Calculated properties

DFT (r2SCAN) predicts that cubic TaIrBa₂O₆ in Fm3̄m has a shear elastic modulus of 97 GPa and a Young's modulus of 247 GPa. hybrid DFT (HSE06) gives monoclinic SiBO₃Cl in Cc a theoretical band gap of 7.76 eV. DFT (r2SCAN) gives orthorhombic NiNa₂O₂ in Cmc2₁ a density of 3.90 g/cm³, a decomposition energy (negative if stable) of -54 meV per atom and an E_coh per atom of 3.88 eV atom⁻¹. VASP (PBEsol) predicts that GaAs, doped with 10^19 cm⁻³ Mg and 10^17.5 cm⁻³ O, grown at 550 °C with anion share 0.5 (remark: in holes, at the solubility limit) has a log10 of the doping limit in cm⁻³ of 16.28. r²SCAN+rVV10 gives tetragonal ZrAlTe in P4/nmm a density of 6.12 g/cm³, a decomposition energy (negative if stable) of 135 meV per atom, an E_coh per atom of 4.78 eV atom⁻¹ and a N(EF) of 0.44 per eV per atom. r²SCAN+rVV10 gives tetragonal Cs₃HF₂ in I4/mmm a formation energy from the elements of -2.04 eV atom⁻¹. vdW-DF-cx gives GaInO₃ II a volume per atom of 11.6 Å³/atom. In experiments on it, the volume is 11.42 Å³/atom (diffraction). VASP (RPBE) gives Pt₃Sn/Pt(111) at 150 °C a lowest exchange energy Eex with the second layer of 0.31 eV, a temperature for thermal desorption of 347 K and a θ_CO of 0.25 ML. VASP (PBEsol with hybrid band edges) gives 325 °C-grown InSe + 20% GaSe alloy (anion share 0.6, Zn dopant at 10^15 atoms/cm³) a log₁₀ of the hole density in cm⁻³ of 1.265, a log₁₀ of the solubility C_sol in cm⁻³ of 16.04 and a supersaturation Δμ of -0.209 eV. DFT (r2SCAN) gives rhombohedral SnTiO₃ in R3̄c a density of 5.97 g/cm³ and an E_coh per atom of 5.65 eV atom⁻¹. DFT (r2SCAN) predicts that orthorhombic Al₆Fe in Cmcm has a net magnetization of 0.00 μ_B/atom. Our DFT code (PBE-D3) gives Cd-MOF-74 with Sr substituted at 3 of the six metal sites and H on the linker rings an energy released on binding PH₃ of 70.4 kJ/mol, a density of 1.25 g/cm³ and a maximum diameter of a sphere that can diffuse through of 11 Å.